Q: What does DFT (r2SCAN) give for Mg₂SiO₄ (magnesium orthosilicate) (Fd-3m) (biaxially strained by +1% in the (110) plane)?
A: The strain energy is 2.379 meV/atom and the mean in-plane stress σ_∥ (positive = tensile) is 4.021 GPa.

Q: What does GFN1-xTB (tight binding) give for SiGe₄C (P3m1) (at 4.5 GPa)?
A: The atomic volume is 19.4 A^3/atom.

Task: estimate the DFT-PBEsol result for PtZn2Al (P4/mmm).
Answer: ΔE_f -0.43 eV per atom

Task: estimate the B3PW91 result for ordered BiPTe₂I₁.₅Br₀.₅ (Cm) (remark: doubtful: it includes the strain energy of another functional's geometry).
Answer: formation energy referenced to the Pm phases of BiPTe₂I₂ and BiPTe₂Br₂ 2.939 meV/atom

Q: What does DFT-PBEsol give for Ir₂MoTi₃ (Cmmm) (biaxially strained by +1% in the (001) plane)?
A: The atomic volume is 14.8 A^3/atom.

Task: estimate the DFT-PBEsol result for InZnAgSe₃ (Cm).
Answer: ΔE_f -0.45 eV per atom

Experiment gives Cu2BaSe2 (Pnma) a band gap of 1.63 eV (diffuse reflectance).
Task: estimate the hybrid DFT (HSE06) result for Cu₂BaSe₂ (P-3m1).
Answer: calculated E_gap 1.67 eV

Task: estimate the DFT (LDA) result for Al₄RhCu₃ (Cmmm).
Answer: ΔE_f -0.46 eV per atom

Q: What does DFT (r2SCAN) give for PtMo₂Ti₃ (P4/mmm) (at 6 GPa)?
A: The calculated E_gap is 0.00 eV.

Task: estimate the hybrid DFT (HSE06) result for Ti4IrZn3 (P4/mmm).
Answer: DOS within ~0.2 eV of E_F 0.484 states/eV per atom, shear modulus (VRH average) 53.44 GPa, Young's modulus E in the Hill approximation 143.4 GPa, elastic constant C11 275.8 GPa, elastic constant C12 51.62 GPa and elastic constant C13 130.1 GPa

Q: What does PET-MAD-S 1.6 (machine-learned potential) give for RhCaTlI₆ (P312)?
A: The shear modulus (VRH average) is 4.90 GPa, the Young's modulus E in the Hill approximation is 13.08 GPa, the elastic constant C11 is 25.68 GPa, the elastic constant C12 is 15.43 GPa, the elastic constant C13 is 9.53 GPa and the elastic constant C33 is 12.24 GPa.

In the lab, InCu4Mn (P63mc) shows an ordered moment of 4.5 μB (for Mn, at 22 K, by neutron diffraction).
Q: What does hybrid DFT (HSE06) give for InCu₄Mn (F-43m)?
A: The DOS within ~0.2 eV of E_F is 0.307 states/eV per atom, the spin polarization around the Fermi energy is 17.80 % and the maximum atom-resolved spin moment is 4.580 Bohr magnetons.